According to DFT-PBE, the (101̄0) surface of Pd₅Ni [P3̄m1, No. 164] (9.6 Å film) has a net magnetization of 0.4 μB/atom.
At the DFT-PBEsol level, the (0001) surface of hcp Co [P63/mmc] (6.0 Å film) shows a net magnetization of 1.7 μB/atom.
According to HSE06+D3(BJ)-ATM, CsErSe3S [Aem2] (remark: not the ground state) has a net magnetization of 0.5 μB/atom.
At the DFT (LDA) level, a two-dimensional crystal of alpha-titanium tribromide (2 layers) shows a net magnetization of 0.2 μB/atom.
At the DFT (LDA) level, PdNi₄ [C2/m, No. 12] shows a net magnetization of 0.6 μB/atom.
According to DFT (LDA), the (110) surface of D03 triiron silicide (9.9 Å film) has a net magnetization of 1.3 μB/atom.
According to DFT-PBEsol, the (110) surface of Fe₅Co₂ [C2/m, No. 12] (3.8 Å film) has a net magnetization of 2.5 μB/atom.
According to DFT (LDA), CoNiB [Ima2] has a net magnetization of 0.1 μB/atom.
According to DFT-PBEsol, the (110) surface of Fe₄CoPt₅ [P4/mmm, No. 123] (7.6 Å film) has a net magnetization of 1.6 μB/atom.
At the RPBE level, Mn₂Sb (dimanganese antimonide) [P4/nmm, No. 129] (remark: not the ground state) shows a net magnetization of 1.7 μB/atom. As measured, Mn2Sb (P4/nmm) has a saturation moment per atom of 0.627 μB (0 K, absolute saturation).
At the DFT-PBE level, TiIrO₃ [R3c, No. 161] shows a net magnetization of 0.2 μB/atom.
According to DFT (LDA), awaruite (Ni₃Fe) has a net magnetization of 1.2 μB/atom. In the lab, it shows a saturation moment per atom of 1.183 μB (magnetic induction).
At the DFT-r2SCAN level, the (110) surface of inverse Heusler Mn₂RuSi (4.0 Å film) shows a net magnetization of 2.0 μB/atom.
According to DFT (LDA), the (100) surface of ThCo₂As₂ [P4/nmm, No. 129] (8.3 Å film) has a net magnetization of 0.1 μB/atom.
According to DFT-PBEsol, the (001) surface of face-centered cubic nickel (8.7 Å film) (remark: doubtful) has a net magnetization of 0.7 μB/atom.
At the PBE+D3(BJ) level, a two-dimensional crystal of Ni₂PClBr₂ [Pmm2, No. 25] (2 layers) shows a net magnetization of 0.2 μB/atom.